Simulation summary

monoclinic SnSi2Ge3 (space group Cm, no. 8) (chemically ordered, Cm) was studied in LAK, where its m_h* (harmonic average over directions) equals 0.113 m_0 and its energy relative to the Imm2 ordering equals 17.77 meV per atom.

HgTe (space group P3221) was studied in PBE, where its calculated E_g^dir equals 0.555 eV. In experiments on HgTe (F-43m), the band gap is 0 eV (a semimetal, at an unstated temperature).

Within PBE, trigonal In2AlSb3 (space group P-3m1, no. 164) is found to have a volume per atom of 27.3 A^3/atom.

Within LDA, 6H-SiC (space group P63mc) is found to have a heat of formation of -0.27 eV atom⁻¹. As measured, SiC (P63mc) has a formation enthalpy of -65.2 kJ/mol (6H, 298 K).

Within r²SCAN+rVV10, trigonal vanadium diselenide (space group P-3m1, no. 164) (remark: not the ground state; doubtful) is found to have a net spin moment of 0.33 μB/atom.

Within SevenNet-l3i5 (machine-learned potential), rhombohedral La2Au4CdGe (space group R-3m, no. 166) (remark: doubtful: it relaxed to a cell whose proportions differ from the given one's by over 8%) is found to have an incompressibility of 75 GPa.

orthorhombic titania (space group Pnma, no. 62) was studied in PBEsol, where its lattice parameter a equals 5.916 angstrom, its length of lattice vector b equals 3.721 angstrom, its lattice parameter c equals 8.999 angstrom, its crystallographic density D_x equals 2.678 g/cm3, its mean NN distance equals 1.823 angstrom and its minimum first-shell coordination distance d_min of O equals 1.768 angstrom. As measured, TiO2 (rutile, P42/mnm) has a density of 4.24 g/cm³.

trigonal MgSiNSb (space group P3m1, no. 156) ([0001] axis strained uniaxially by -2%) was studied in HSE06, where its calculated E_g^dir equals 0.985 eV.

Within WC, GaAlP2 (space group P-4m2) (-1.5% uniaxial strain along [100]) is found to have a strain energy of 1.830 meV per atom and a σ (uniaxial, tension positive) of -1.983 GPa.

Within r2SCAN, monoclinic MoTiCN (space group Pm, no. 6) is found to have a calculated energy gap of 0.00 eV.

SrLaGaO4 (space group I4mm) (+1% uniaxial strain along [110]) was studied in PBEsol, where its electron effective mass m* equals 0.65 m_0.

cubic Mg3SnO4 (space group Pm-3m, no. 221) was studied in PBEsol, where its DOS near E_F (about ±0.2 eV) equals 0.073 states/eV per atom.

alpha-tantalum metal was studied in PBEsol, where its DOS near E_F (about ±0.2 eV) equals 1.358 states/eV per atom and its mean carrier speed at the Fermi energy equals 5.868 10⁵ m/s.

Within PBEsol, tetragonal NaHgAs (space group P4/nmm, no. 129) is found to have a crystallographic density D_x of 7.004 g/cm3, a mean NN distance of 2.876 angstrom, a lattice parameter a of 4.440 angstrom, a lattice parameter c of 7.181 angstrom and a Hg-site bond length averaged over the 4 nearest neighbours of 2.815 angstrom.

Within r²SCAN+D3(BJ)-ATM, alpha-vanadia (under 1 GPa) is found to have a total (electronic + ionic) dielectric constant of 18.2. When V2O5 (Pmmn) at ambient pressure is measured, the static permittivity is 14.

Within PBEsol, monoclinic Hf2NbTiSi4 (space group Pm, no. 6) is found to have a DOS near E_F (about ±0.2 eV) of 0.419 states/eV per atom.

Within PET-OMAD-S (machine-learned potential), monoclinic Fe2GeS2Se (space group Pc, no. 7) ([001] axis strained uniaxially by -0.8%) is found to have a strain energy of 0.665 meV per atom and a σ (uniaxial, tension positive) of -1.986 GPa.

tetragonal Ba2Sr2Mn3O10 (space group I4/mmm, no. 139) was studied in PBE+U, where its heat of formation equals -2.52 eV atom⁻¹.

hexagonal Nb3Ti2Ge3 (space group P63/mcm, no. 193) was studied in revTPSS, where its DOS near E_F (about ±0.4 eV) equals 0.865 states/eV per atom.

Within PBE, cubic Sn3Ge5 (space group P-43m, no. 215) is found to have a Fermi-level density of states of 0.048 states/eV per atom.

tetragonal Mn2Co2N (space group P4/mmm, no. 123) (biaxial ε_∥ = +1%, (110) plane) was studied in AM05, where its DOS near E_F (about ±0.2 eV) equals 1.231 states/eV per atom, its spin polarization ratio near the Fermi energy equals -9.98 % and its highest spin moment of any atom equals 1.979 μB.

Within SCAN, Hf2NbCN2 (space group I4mm) (remark: doubtful: it includes the strain energy of another functional's geometry) is found to have a heat of formation of -1.43 eV atom⁻¹.

Within PBE0@PBE, monoclinic InGa2N3 (space group Cm, no. 8) is found to have a calculated energy gap of 2.20 eV.

Within PBEsol, rhombohedral Hf4C3N (space group R-3m, no. 166) is found to have a volume per atom of 12.0 A^3/atom.